Calculated properties

Task: estimate the PBEsol+DMFT result for Cr₂GaC MAX phase.
Answer: maximum dynamically screened moment of a d shell in the paramagnetic state 0.366 μ_B and instantaneous d-shell moment (maximum over sites) 1.948 μ_B

Task: estimate the DFT-r2SCAN result for Ga₄Al₂N₃AsP₂ (space group R3).
Answer: ρ_calc 4.535 g/cm^3, mean nearest-neighbour distance 2.074 Å, lattice parameter a 6.072 Å, c 17.61 Å, average distance between P and its 4 nearest neighbours 2.282 Å and average distance between As and its 4 nearest neighbours 2.337 Å

Task: estimate the LAK result for Mg₂BN₂Br (space group C2/c).
Answer: theoretical electronic band gap 4.24 eV

Task: estimate the DFT-PBEsol result for a (110) thin film of YZr₂Ga (thickness t ≈ 8 Å (ordered-cell indices), Hf substitution at the outermost Zr sites).
Answer: WF 3.28 eV

Q: What does DFT-r2SCAN give for the V_Ni⁰ defect (site 1 of 5) in FeNi₁₄Si (space group P4/mmm) (32-atom cell, μi = μi(pure element))?
A: The defect formation energy is 1.44 eV.

Task: estimate the mBJ result for the Bi_Cu defect in chalcopyrite-type CuPN₂ (1 of 8 replaced).
Answer: total spin moment ms of the cell 0.001 μ_B and maximum local spin moment 0.000 μ_B

Task: estimate the DFT-r2SCAN result for the SrTa₂O₆(010) surface (space group C2/m) (5.8-Å-thick slab).
Answer: electron affinity (EA) 2.23 eV

Task: estimate the rev-vdW-DF2 result for the Tl₂WCl₄Br₂(110) surface (space group C2/m) (11.4-Å-thick slab) (remark: doubtful: it includes the strain energy of another functional's geometry).
Answer: surface energy per unit area 0.17 J/m2

Q: What does rVV10 give for a freestanding sheet of Bi₅SbSe₂Te₇ (space group Cm) (layer count 2)?
A: The cleavage energy Ecl is 0.42 J/m2.

Task: estimate the DFT (LDA) result for the Pb_P defect in ZrP₂S₆ (space group P4₂/m) (1 of 8 replaced).
Answer: ΔE_sub 2.86 eV

Q: What does DFT-r2SCAN give for a neutral Si vacancy (site 2 of 3) in La2Pt3GaSi4 (space group P-4m2) (30-atom cell)?
A: The average displacement of first-nearest-neighbor atoms away from the defect site is 0.021 Å and the maximum host-atom displacement Δr_max is 0.050 Å.

Q: What does HSE12s give for S substituting for Se in Ba3InSe4Br (space group Fmmm) (1 in 16)?
A: The theoretical largest energy gap near the Fermi level is 3.192 eV and the theoretical highest occupied to lowest unoccupied eigenvalue gap is 3.192 eV.

Task: estimate the DFT-r2SCAN result for the In₂GaP₂As(100) surface (space group I4̄m2) (4.1-Å-thick slab).
Answer: ionization potential (IP) 5.28 eV

Task: estimate the DFT (LDA) result for the (100) surface of LaIr2Ge2 (space group P4/nmm) (6.4 Å film).
Answer: theoretical electronic band gap 0.00 eV
In experiments on bulk LaIr2Ge2 (P4/nmm), the band gap is 0 eV (a metal, no gap).

Task: estimate the MVS result for YVGe (space group P4/nmm).
Answer: theoretical electronic band gap 0.00 eV

Task: estimate the DFT-PBEsol result for MgCdSSe (space group Pm).
Answer: GH 16.40 GPa, Young's modulus (Voigt–Reuss–Hill average) 44.66 GPa, Poisson's ratio νH in the Hill approximation 0.362, polycrystalline longitudinal sound velocity 4.314 km s⁻¹ and polycrystalline transverse sound velocity 2.007 km s⁻¹